First-principles data

InAl2PBi2 [P3m1] was studied in DFT (LDA), where its calculated electronic band gap equals 0.00 eV. orthorhombic lanthanum indate (under uniaxial strain of -2.25% in the [100] direction) was studied in mBEEF, where its calculated electronic band gap equals 3.52 eV. Experiment gives NaBiS2 (alloy, Fm-3m) a band gap of 1.4 eV (nanostructure, optical absorption). sodium bismuth sulfide [I4_1/amd] was studied in DFT-r2SCAN, where its calculated electronic band gap equals 1.15 eV. TaNbPt2Pd8 [C2/m] (+4.5% uniaxial strain along [100], other dimensions held) was studied in r²SCAN+SOC, where its calculated electronic band gap equals 0.00 eV. Within DFT-r2SCAN, BaCuGa [P4/nmm] (remark: doubtful: it relaxed to a cell whose proportions differ from the given one's by over 8%) is found to have a calculated electronic band gap of 0.00 eV. Measurements on CaI2 (P-3m1) find a band gap of 6.0 eV. Within DFT-PBEsol, CaI2 [P-62m] is found to have a calculated electronic band gap of 2.64 eV. Within DFT (LDA), In2Ga2AlP5 [R3m] is found to have a calculated electronic band gap of 0.82 eV. La5C [R-3m] was studied in rev-vdW-DF2, where its calculated electronic band gap equals 0.00 eV. Within r²SCANh, NaBiHf2O6 [R3] (under uniaxial strain of +3% in the [11-20] direction) is found to have a calculated electronic band gap of 4.39 eV. Within DFT-PBEsol, Mg2La2Ag3AuIn2 [C2] is found to have a calculated electronic band gap of 0.00 eV. Within N12-SX, CdMgPtSb [F-43m] is found to have a calculated electronic band gap of 0.00 eV. Experiment gives Cd5SeTe4 (alloy, F-43m) a band gap of 1.43 eV (photoluminescence). Cd5SeTe4 [I-4m2] was studied in DFT-r2SCAN, where its calculated electronic band gap equals 1.05 eV. Within DFT-HSE06, HfTi2FeOs2Al6 [Imm2] is found to have a calculated electronic band gap of 0.66 eV. HfZrRh2As2 [R3m] was studied in HSEsol, where its calculated electronic band gap equals 1.45 eV. BaZrP2O8 [C2/m] (keeping the BaGeP2O8 lattice) was studied in rev-vdW-DF2, where its calculated electronic band gap equals 4.42 eV. Experiment gives unstrained BP (zincblende, F-43m) a band gap of 2.1 eV (300 K). Within TASK, zinc-blende boron phosphide (under uniaxial strain of -3.6% in the [001] direction) is found to have a calculated electronic band gap of 0.72 eV. K5H4I [Immm] was studied in HLE17, where its calculated electronic band gap equals 4.88 eV. Within DFT-HSE06, BeZn4S4Te [R3m] is found to have a calculated electronic band gap of 1.25 eV. Sc2InAl3N6 [P-3m1] (-0.8% (0001) biaxial strain) was studied in DFT-PBEsol, where its calculated electronic band gap equals 1.11 eV. CaAg [Cmcm] (keeping the YAg lattice) was studied in DFT-HSE06, where its calculated electronic band gap equals 0.00 eV. Al2PSb [R3m] (-1.2% (0001) biaxial strain) was studied in LC-ωPBE, where its calculated electronic band gap equals 5.26 eV. Within DFT-HSE06, Zn6SeSTe4 [I222] (-2.4% (010) biaxial strain) is found to have a calculated electronic band gap of 1.15 eV. Pb3Hg2Se3Te2 [Cm] (keeping the Cd3Hg2Se3Te2 lattice) was studied in DFT-HSE06, where its calculated electronic band gap equals 1.27 eV. AlBP2 [P-4m2] was studied in r²SCAN+D3(BJ), where its calculated electronic band gap equals 0.90 eV.